At the PBEsol level, Ta₅VCo₁₀ (space group No. 71) shows a distance from vanadium to the furthest atom in its first coordination sphere of 2.543 angstrom.

According to HSE06, BiTlF6 (space group Fm-3m) (+2.4% uniaxial strain along [001]) has an effective mass of electrons of 0.42 m0.

At the MEAM (force field) level, CuZr (space group No. 221) (under uniaxial strain of +4.5% in the [111] direction) shows a lowest optical phonon frequency at Γ (imaginary shown as negative) of 150.6 cm⁻¹.

According to rVV10, Ba₂ScFeO₆ (space group No. 123) (↑↑ spin arrangement) has a net magnetization of 0.34 μB per atom.

At the MACE-MPA-0 (machine-learned potential) level, Ca3SiO (space group Imma) shows a formation energy of -1.54 eV atom⁻¹.

According to N12, Sn2Pb7Si (space group Cm) (remark: doubtful: it includes the strain energy of another functional's geometry) has a formation energy of 0.39 eV atom⁻¹.

According to SevenNet-l3i5 (machine-learned potential), Fe₂MnNi (space group No. 225) has an atomic volume of 11.2 Å3/atom.

According to PET-OMat-S (machine-learned potential), Lu₂Co₃NiSi₄ (space group No. 21) has an atomic volume of 14.3 Å3/atom.

According to PBEsol, Fe₆CoNi₅ (space group No. 10) (P = 9 GPa) has a lattice parameter a of 5.988 angstrom, a unit cell dimension b of 2.434 angstrom, a c of 8.507 angstrom, a density of 9.208 g/cm³, a ⟨d_NN⟩ of 2.428 angstrom and a shortest Fe nearest-neighbour distance of 2.422 angstrom.

At the HSE06 level, Sn2CrTe2F2 (space group P-4m2) (+3% biaxial strain in the (001) plane) (remark: not the ground state) shows a net magnetization of 0.00 μB per atom.

At the HSE06 level, UIrGa5 (space group P4/mmm) shows a formation energy of -0.52 eV atom⁻¹.

According to r2SCAN, Ti₂N₂Se (space group No. 164) (lattice fixed to that of Ti₂N₂S) has a bulk elastic modulus of 213 GPa.

According to r2SCAN+D3(BJ), NSe2 (space group Im-3) has an atomic volume of 23.1 Å3/atom.

According to GAM, Ti₂BiSb₃ (space group No. 42) has an atomic volume of 22.0 Å3/atom.

At the GFN1-xTB (tight binding) level, Ga₂Al₃P₅ (space group No. 8) (under uniaxial strain of +0.75% in the [100] direction) shows an elastic strain energy of 0.441 meV/atom and a uniaxial stress σ (positive in tension) of 0.866 GPa.

According to r2SCAN+rVV10, PbSnSeTe (space group No. 38) has a lattice parameter a of 4.468 angstrom, a unit cell dimension b of 4.398 angstrom, a c of 12.17 angstrom, a density of 7.395 g/cm³ and a ⟨d_NN⟩ of 2.860 angstrom.

According to r2SCAN, CsRbV₂F₈ (space group No. 129) has a maximum spin magnetic moment on a single atom of 1.840 μB.

According to SevenNet-l3i5 (machine-learned potential), Sc₂MnCuPb₄ (space group No. 38) has an atomic volume of 22.5 Å3/atom.

At the HSE06+D3 level, C₈H₆S₂ (space group No. 14) (+1.5% strain along [001], no Poisson relaxation) shows an effective mass of electrons of 2.68 m0.

According to r2SCAN, Mn6PdPt3Ni4 (space group P1) (remark: not the ground state) has a net magnetization of 2.02 μB per atom.

At the PBEsol level, K2Cu2STe (space group Amm2) (on the lattice of Rb2Cu2STe) shows an effective mass of electrons of 0.36 m0.

According to HSEsol, Ru₃Co₂ (space group No. 139) (under uniaxial strain of -1.2% in the [001] direction) has a density of states N(E) averaged over approximately E_F ± 0.2 eV of 0.604 states/eV per atom, a spin polarization near E_F of -11.10 % and a maximum spin magnetic moment on a single atom of 2.160 μB.

According to BLYP, Sr2CuO3 (space group Immm) (-1.5% biaxial strain in the (100) plane) has a density of states N(E) averaged over approximately E_F ± 0.2 eV of 0.115 states/eV per atom.

According to r2SCAN+D3(BJ), C3H5N9 (space group P-1) (remark: doubtful) has a m_h* (harmonic average over directions) of 5.403 m0.

According to optB88-vdW+SOC, UCu₂Si₂ (space group No. 139) has a net magnetization of 0.00 μB per atom. Experiment gives it a saturation moment per atom of 0.31 μB (single crystal, 4.2 K, magnetisation).

According to r2SCAN, TiIr2Al5 (space group I4/mmm) has a C33 of 224.2 GPa, a C44 of 101.9 GPa, a polycrystalline Poisson's ratio ν (Hill average) of 0.232, an isotropic aggregate V_P of 5.983 km s⁻¹, an isotropic aggregate V_S of 3.536 km s⁻¹ and a θ_D from the mean sound velocity of 474.0 K.

According to MACE-MPA-0 (machine-learned potential), Ir3Si2 (space group P-3m1) has an isotropic shear modulus μ (Hill approximation) of 99.05 GPa, an isotropic Young's modulus in the Voigt–Reuss–Hill (VRH) scheme of 263.4 GPa, a C11 of 408.4 GPa, a C12 of 201.0 GPa, a C13 of 206.1 GPa and a C33 of 301.6 GPa.

At the PBEsol level, Co₂Ir (space group No. 140) shows a net magnetization of 1.17 μB per atom.

At the PBEsol+SOC level, Hf₂FeMg (space group No. 123) shows a density of states N(E) averaged over approximately E_F ± 0.2 eV of 1.092 states/eV per atom.

According to WC, MnAl2Ga (space group P63/mmc) (spins up-down-up-down) has a net magnetization of 0.00 μB per atom.

At the MACE-MPA-0 (machine-learned potential) level, IrCo₅ (space group No. 189) shows an atomic volume of 11.6 Å3/atom.

At the HSE06 level, TiNb₅Al₂ (space group No. 115) shows an atomic volume of 17.1 Å3/atom.